elpasolite Cs2NaLuBr6 [Fm-3m] by HSE06 -> calculated bandgap energy 5.7 eV
tetragonal BiPoTh [P4/nmm] by r2SCAN -> Allen-Dynes logarithmic average frequency ωln calculated with the r2SCAN functional 8.8 meV, λ⟨ω²⟩ (r2SCAN) 29 meV²
orthorhombic AlBMgO₄ [Pnma] by r2SCAN -> enthalpy of formation -3.0 eV/atom
Ba2SiTe4 [P21/m] by r2SCAN -> calculated density 5.09 g cm⁻³, ΔE vs. competing phases 35 meV atom⁻¹, cohesive energy Ec 3.80 eV/atom; vs experimental value: density 5.22 g/cm³ (monoclinic)
K2TlAsS3 [P213] by r²SCAN+rVV10 -> mean atomic volume 28 A^3/atom
tetragonal Ca₂HgZn₂ [I4/mmm] by r2SCAN -> width of the photon-energy interval showing hyperbolic behaviour 0.00 eV, C* 3, CIELAB lightness 91, a* 0.00, CIE b* 3, minimum plasma energy over polarizations 4.45 eV
rhombohedral F₆KRbSn₂ [R3] by LDA, static, by perturbation theory -> static powder SHG coefficient 1.16 pm/V, largest static nonlinear optical coefficient d for parallel polarisations 1.77 pm/V
tetragonal Ca₂H₂Tl₂Yb [I4/mmm] by r2SCAN -> calculated density 7.31 g cm⁻³, ΔE vs. competing phases 8 meV atom⁻¹, cohesive energy Ec 2.75 eV/atom, D(EF) 0.38 per eV per atom
Zr2Ag2Tl [I4/mmm] by r2SCAN -> mean atomic volume 20 A^3/atom
tetragonal HgPbTlY [P4₂/mmc] by r2SCAN -> mean atomic volume 26 A^3/atom
ThBN [Cmcm] by PBEsol with the coupling to phonons -> γ 2.72 mJ/(mol K²)
hexagonal Bi₂La₃Sb₃Sc [P6₃/mcm] by r²SCAN+rVV10 -> calculated density 7.83 g cm⁻³, ΔE vs. competing phases 4 meV atom⁻¹, cohesive energy Ec 4.59 eV/atom, D(EF) 0.29 per eV per atom
orthorhombic INTa [Pmmn] by r²SCAN+rVV10 -> minimum plasma energy over polarizations 0.39 eV, solar absorption efficiency of a flat surface 58 %, plasmonic figure of merit −ε′/ε″ at 633 nm 0.00, reflectance (633 nm) 48 %
LuMnC2 [P63/mmc] by a learned potential, at 300 K with vibrations, on a structure that the potential relaxed and DFT didn't -> V(300 K) from an ML potential including phonons 11.65 A^3/atom
rhombohedral Bi₃InS₆ [R3m] by HSE06 -> calculated minimum direct band gap 1.46 eV
hexagonal FSY [P6̄2m] by r2SCAN -> mean atomic volume 16 A^3/atom; vs experimental value: FSY (P63/mmc): volume 19.88 Å³/atom (diffraction)
orthorhombic C₂CoYb [Amm2] by r2SCAN -> B0 154 GPa
orthorhombic O₃TlV [Pbcm] by r²SCAN+rVV10 -> electron effective mass m* 5.80 mₑ
tetragonal F₆HfZn [P4₂/m] by r2SCAN (remark: without LO-TO splitting) -> ω_max(Γ) 623 cm-1
YRu2Ge2 [I4/mmm] by r2SCAN -> mean atomic volume 18 A^3/atom; vs experimental value: volume 17.56 Å³/atom (diffraction)
RbLaPdO3 [C2/m] by r2SCAN (remark: or more) -> mh* along the heaviest direction 50 mₑ
cubic MgSSe [P2₁3] by HSE06 -> calculated minimum direct band gap 3.22 eV
Bi2SeS2 [P-3m1] by r2SCAN -> electronic dielectric constant 11.33, lowest optical phonon frequency ω_opt(Γ) 41 cm-1, highest optical phonon frequency for q → 0 including the nonanalytic term 256 cm-1, mean polar phonon frequency 78 cm-1
orthorhombic Br₂In₅P₃S₂ [Imm2] by r²SCAN+rVV10 -> calculated density 4.45 g cm⁻³, ΔE vs. competing phases 38 meV atom⁻¹, cohesive energy Ec 3.33 eV/atom